First-principles data

compound, space group, system, functional, remark, formation energy per atom [eV/atom], observed
wurtzite SiC, -, initialized in the wurtzite phase, r2SCAN, doubtful: it includes the strain energy of another functional's geometry, -0.36, SiC (phase not stated): formation enthalpy -65.3 kJ/mol (298 K)
low quartz (SiO2), -, -, rSCAN, doubtful: it includes the strain energy of another functional's geometry, -3.07, "formation enthalpy -910.9 kJ/mol (298 K, Kubaschewski thermochemical tables)"
trigonal NaCsI2, P-3m1, -, PBEsol, -, -1.53, -
orthorhombic InScN2, Cmmm, -, PET-OMat-S (machine-learned potential), -, -0.80, -